First-principles data

Na₄TlI₅ in Immm was studied in r2SCAN, where its enthalpy of formation equals -1.44 eV per atom.

Pb₂SeO₄F₂ in C2/c was studied in HSE06, where its volume equals 15.7 Å³/atom.

Within PBEsol, the BiTeS₂O(100) surface in P4/nmm (11.8 Å slab) is found to have a density of states within about 0.2 eV of the Fermi energy of 0.246 states/eV per atom.

RuIr5 in P4/mmm was studied in r2SCAN, where its density of states within about 0.2 eV of the Fermi energy equals 0.867 states/eV per atom.

Within HSE06, a nanosheet of CrSeI in Pmmn (thickness of 3 layers) is found to have an ionisation energy of 6.03 eV.

LuAgTe2 in P-3m1 was studied in HSE06, where its calculated smallest direct gap equals 2.122 eV.

Within r2SCAN, a neutral In-on-Cu antisite (site 2 of 2) in Cu6InGa in P-6m2 (24-atom cell) is found to have a density of states within about 0.4 eV of the Fermi energy of 0.287 states/eV per atom.

Ta3Mo8 in C2/m was studied in r2SCAN, where its enthalpy of formation equals -0.14 eV per atom.

Within PBEsol, Zn₃HgSe₂Te₂ in Cm is found to have an electron effective mass m* of 0.05 m₀.

the Rb₂ZrCl₄Br₂(010) surface in C2/m (3.6 Å slab) was studied in PBEsol, where its calculated smallest direct gap equals 3.370 eV. Experimentally, bulk Rb2ZrCl4Br2 (alloy, Fm-3m) has an optical gap of 3.78 eV (optical band gap).

Mg₂NiO₄ in Imma was studied in r2SCAN-L, where its calculated largest Eg near the Fermi energy equals 0.303 eV and its calculated E_gap (HOMO-LUMO) equals 0.303 eV.

Ba₃Pd₂Ag₇ in R3̄m was studied in PBEsol, where its density of states within about 0.4 eV of the Fermi energy equals 0.454 states/eV per atom, its Hill shear modulus equals 21.46 GPa, its Young's modulus (Voigt–Reuss–Hill average) equals 57.96 GPa, its elastic stiffness constant C11 equals 93.93 GPa, its elastic stiffness constant C12 equals 53.23 GPa and its elastic stiffness constant C13 equals 47.87 GPa.

Within r2SCAN+D3(BJ), a sheet of Ca2In2S5 in P-3m1 (1 layer) is found to have a conduction band minimum below the vacuum level of 4.50 eV.

Within HSE03, SrLa2Ag in P4mm is found to have a density of states within about 0.2 eV of the Fermi energy of 1.166 states/eV per atom.

The (010) surface of Hg2InSe in C2/m (10.2 Å film) was studied in N12 (remark: doubtful: it includes the strain energy of another functional's geometry), where its surface formation energy equals 0.16 J/m2.

P substituting for N (site 3 of 3) in SrCaTi2N4 in P4mm (1 in 16) was studied in r2SCAN, where its calculated largest Eg near the Fermi energy equals 1.145 eV and its calculated E_gap (HOMO-LUMO) equals 1.145 eV.